| crystal | symmetry | system | functional | remark | result | experiment |
|---|---|---|---|---|---|---|
| fct FePt | - | - | LDA | - | unit-cell parameter a 2.660 Å; c 3.691 Å; density ρ 15.96 g/cm³; mean distance to the closest neighbouring atom 2.635 Å; shortest bond length from Fe to its first coordination sphere 2.635 Å; distance from Fe to its farthest first-shell neighbor 2.660 Å | a = 2.722, c = 3.7 Å (diffraction); FePt (tetraferroplatinum, P4/mmm): density 15.07 g/cm³ |
| ordered Hf$_{0.25}$Zr$_{0.75}$O$_2$ | P$\bar{4}$2m | -3% biaxial strain in the (110) plane | PBEsol | - | (110) out-of-plane strain 3.643 % | - |
| GeO$_2$ | C222$_1$ | +1% biaxial strain in the (001) plane | PET-MAD-S 1.6 (machine-learned potential) | - | volume per atom 16.4 Å3/atom | unstrained GeO2 (P42/mnm): volume 9.22 Å³/atom (diffraction) |
| Cr$_2$MoO$_9$ | P4/mmm | at 10 GPa | r2SCAN | doubtful | average DOS within approximately ±0.4 eV of the Fermi level 0.421 states/eV per atom | - |
| ordered InP$_{0.75}$As$_{0.25}$ | P3m1 | - | SevenNet-l3i5 (machine-learned potential) | - | E$_f$ -0.22 eV atom⁻¹ | - |
| B8 AlP | - | - | PBEsol | - | average DOS within approximately ±0.2 eV of the Fermi level 0.170 states/eV per atom; mean magnitude of the group velocity on the Fermi surface 5.805 10⁵ m/s; energy relative to wurtzite 164.8 meV atom⁻¹ | - |
| TaHfC$_2$ | C2/m | - | PBE | - | E$_f$ -0.85 eV atom⁻¹ | - |
| Zn$_3$SeTe$_2$ | P$\bar{3}$m1 | - | PBE+SOC | - | average DOS within approximately ±0.2 eV of the Fermi level 0.379 states/eV per atom | - |